Crystal  Space group  Functional  Atomic volume [Å³/atom]  lab value
CrN3Th2  Immm  r2SCAN meta-GGA  14.6  -
CaGe2Ni  Cmcm  r2SCAN meta-GGA  18.2  -
F6KP  Immm  r2SCAN meta-GGA  13.9  F6KP (Pa-3): volume = 14.32 Å³/atom (diffraction)
NaRh6As4  P-6m2  r2SCAN meta-GGA  15.3  -
AuCsO2  Cmcm  r2SCAN meta-GGA  24.7  -
CaRu2Zn3  P6/mmm  r2SCAN meta-GGA  16.6  -
Au5Te4Tl4  P-1  GGA-PBEsol  27.8  -
Ca2MgN2  I4/mmm  r2SCAN meta-GGA  16.9  -
B2FeO6Y  R32  r²SCAN+U  10.4  -
Cr2GeO6  P2_1  r²SCAN+U+rVV10  9.4  -
K2SiTe4Zn  I-42m  r2SCAN meta-GGA  32.2  -
B2MoO6Y  R-3  r²SCAN+U  11.0  -